Computed values

We ran HISS+SOC on the Ta₅Pd (101) surface (No. 123) (d_slab = 12.4 Å) and found that its calculated band gap is 0.00 eV.
We ran LDA on the (010) surface of LiAg3Ru2O6 (C2/m) (8.9 Å film) and found that its calculated band gap is 0.00 eV. In the lab, bulk LiAg3Ru2O6 (C2/m) shows a band gap of 0.1 eV (powder, optical conductivity).
When the (110) surface of LiI (Fm-3m) (6.3 Å film) is calculated with HSE06, the calculated band gap is 4.15 eV. As measured, bulk LiI (Fm-3m) has a band gap of 6.0 eV.
When a thin (110)-oriented layer of CdSnSb₂ (~14 Å thick, outermost Sb replaced by As) is calculated with HSE06, the calculated band gap is 0.69 eV.
We ran PBEsol on the (100) surface of HfZrN2 (Pmmn) (14.1 Å film) and found that its calculated band gap is 0.00 eV.
We ran r²SCAN+rVV10 on Ti₅Ru₄Zn (No. 123) and found that its calculated band gap is 0.00 eV.
When the IrRhAl₂ (110) surface (No. 225) (d_slab = 6.3 Å) is calculated with BEEF-vdW, the calculated band gap is 0.00 eV.
When a thin (101)-oriented layer of Sr₂Sb₂Te (thickness t ≈ 12 Å (ordered-cell indices), Nb substitution at the outermost Sb sites) is calculated with HSE06, the calculated band gap is 0.00 eV.
We ran r²SCAN+SOC on the NaLuSe₂ (11-20) surface (No. 166) (d_slab = 4.0 Å) and found that its calculated band gap is 3.08 eV.
When Ti₄CO₃ (No. 221) is calculated with GW (G₀W₀@PBEsol), the calculated band gap is 0.00 eV.
When the V₃Mo (001) surface (No. 63) (d_slab = 8.6 Å) is calculated with r²SCAN+D3(BJ), the calculated band gap is 0.00 eV.
We ran PBEsol on SrLaAsS (No. 160) and found that its calculated band gap is 0.54 eV.
When In2AlN3 (I-4m2) is calculated with HSE12, the calculated band gap is 1.93 eV.
When the (0001) surface of Ag2ZrCl6 (R-3) (5.8 Å film) is calculated with HSE06, the calculated band gap is 3.86 eV.
When Y₄N₂STe₂ (No. 12) is calculated with HSE06, the calculated band gap is 1.59 eV.
We ran PBEsol on Sc₂HfP₂ (No. 127) and found that its calculated band gap is 0.00 eV.
We ran r2SCAN on PdAu₄SnAs₂ (No. 71) and found that its calculated band gap is 0.00 eV.
We ran PBEsol+DMFT on a thin (010)-oriented layer of Y₃FeAg (with a thickness of about 8 Å, orientation given in the ordered crystal's own axes) and found that its calculated band gap is 0.00 eV.
When the (11-20) surface of MgS2 (R-3m) (5.9 Å film) is calculated with HSE06@PBE, the calculated band gap is 2.10 eV.
We ran HISS on Pb3CdSSe3 (Cm) and found that its calculated band gap is 1.40 eV.
When the BaTlSb (10-10) surface (No. 186) (d_slab = 16.7 Å) is calculated with rMS-RPBEl, the calculated band gap is 0.55 eV.
We ran r²SCAN+D3(BJ) on the Mg₆AuGa (100) surface (No. 139) (d_slab = 7.4 Å) and found that its calculated band gap is 0.00 eV.
When Ga₄Al₄Te₃SeS₄ (No. 156) is calculated with HSE06+D3, the calculated band gap is 1.80 eV.
When the Al₃PAs₂ (100) surface (No. 119) (d_slab = 7.9 Å) is calculated with HSE06, the calculated band gap is 1.83 eV.